Computed values

tetragonal AlBaFSi(100) (No. 129), 16.8 Å film | HISS | theoretical smallest direct gap 0.274 eV
rhombohedral HgS3Te2Zn4 (No. 160) | HSE12 | theoretical smallest direct gap 1.242 eV
orthorhombic HLiTe(110) (No. 26), 7.4 Å film | GGA-PBEsol | theoretical smallest direct gap 2.651 eV
Cd3O2Cl2 (P21/c) | HSE | theoretical smallest direct gap 2.796 eV
orthorhombic AlAs3In2(010) (No. 44), 6.3 Å film | HSE06@PBE | theoretical smallest direct gap 1.558 eV
MgZnS2 (I-42d) | HISS | theoretical smallest direct gap 4.489 eV
monoclinic Al2Ga2InP5 (No. 8) | HSE | theoretical smallest direct gap 2.570 eV
rhombohedral InSe2Y (No. 160) | HSE | theoretical smallest direct gap 2.336 eV | hole mass (harmonic mean over directions) 0.238 m_e
monoclinic Cl2O2W (No. 9), freestanding sheet, 3 layers | HSE12s | theoretical smallest direct gap 3.288 eV [experiment: bulk Cl2O2W (Cc): band gap 2.8 eV (UV-vis diffuse reflectance)]
monoclinic Ge2SeSnTe2(010) (No. 8), 4.2 Å film | LDA | theoretical smallest direct gap 0.838 eV
hexagonal AsIn3P2(10-10) (No. 186), 10.9 Å film | GGA-PBEsol | theoretical smallest direct gap 0.789 eV
FrAt (Pm-3m), (110) surface, 6.6 Å film | HSE | theoretical smallest direct gap 3.464 eV
monoclinic GaInS2Se(010) (No. 8), 7.6 Å film | TM | theoretical smallest direct gap 2.175 eV
monoclinic BrHIn(001) (No. 12), 13.4 Å film | HSE | theoretical smallest direct gap 3.049 eV
monoclinic HgMgTe3Zn (No. 8) | HSE | theoretical smallest direct gap 1.614 eV
Sr4CaO5 (I4/m), (110) surface, 11.3 Å film | HSE | theoretical smallest direct gap 3.320 eV
rhombohedral Al3GaInP5(11-20) (No. 160), 3.9 Å film | HSE03 | theoretical smallest direct gap 2.786 eV
ZnSe (R3m), (11-20) surface, 6.0 Å film | HSE | theoretical smallest direct gap 3.106 eV [experiment: bulk ZnSe (F-43m): band gap 2.8 eV (0 K)]
tetragonal AlPo2Tl(101) (No. 140), 8.1 Å film | HSE | theoretical smallest direct gap 1.579 eV
orthorhombic Ge2SiSn (No. 26) | r²SCAN (remark: doubtful: the gap is so narrow that the bands may be crossed or inverted) | theoretical smallest direct gap 0.098 eV
Pb3O4 (Pbam), (100) surface, 13.6 Å film | HISS | theoretical smallest direct gap 3.063 eV
SnGeS2Se2 (Cm), sheet, 4 layers | TM (remark: doubtful: the gap is so narrow that the bands may be crossed or inverted) | theoretical smallest direct gap 0.089 eV
monoclinic CClO2Pb(110) (No. 12), 4.1 Å film | HSE12s | theoretical smallest direct gap 4.939 eV
orthorhombic HgS3Zn2 (No. 43) | BEEF-vdW | theoretical smallest direct gap 1.169 eV
monoclinic Cl4IRb5 (No. 12) | HSE12 | theoretical smallest direct gap 5.306 eV
trigonal Cl6LiPbRb(11-20) (No. 149), 13.2 Å film | HSEsol | theoretical smallest direct gap 1.430 eV
tetragonal AuInTe2 (No. 121) | HSEsol | theoretical smallest direct gap 1.814 eV | hole mass (harmonic mean over directions) 0.435 m_e
KPZn, (11-20)-cut slab, about 10 Å thick (on the ordered crystal's own axes) | HISS | theoretical smallest direct gap 2.028 eV
monoclinic Br5Fr2Na3(100) (No. 12), 13.2 Å film | r²SCAN | theoretical smallest direct gap 4.296 eV
trigonal B3InN4(11-20) (No. 156), 6.9 Å film | HSE12s | theoretical smallest direct gap 1.167 eV
monoclinic NbO4Sc (No. 15) | r2SCAN+D3(BJ)-ATM | theoretical smallest direct gap 3.945 eV [experiment: NbO4Sc (monoclinic wolframite-type, P2/c): band gap 4.8 eV (powder, UV-vis diffuse reflectance)]
CdSe (Pmmn), (100) surface, 10.8 Å film | LDA | theoretical smallest direct gap 1.158 eV [experiment: bulk CdSe (wurtzite, P63mc): band gap 1.75 eV (298 K)]